First-principles data

formula; space group; case; functional; result; expt.
ordered HfGe0.5Si0.5O4; I-4m2; -; r2SCAN meta-GGA; directionally averaged hole effective mass (harmonic mean) 2.733 m_e; -
wurtzite magnesium monoxide; -; -; DFT (PBEsol); V/N 11.8 A^3/atom; MgO (Fm-3m): volume 9.33 Å³/atom (diffraction)
AlBiO6Sc2; R3; -1% uniaxial strain along [0001]; DFT (PBEsol); "energy difference ΔE with respect to the unstrained lattice 0.641 meV/atom; σ_uniaxial (tensile > 0) -1.620 GPa"; -
LaFeO3; R-3c; at 3 GPa; DFT (PBEsol); "spin polarization around the Fermi energy -60.37 %; max. atomic spin moment ms 2.477 Bohr magnetons"; LaFeO3 (Pnma) at ambient pressure: ordered moment 4.6 μB (for Fe)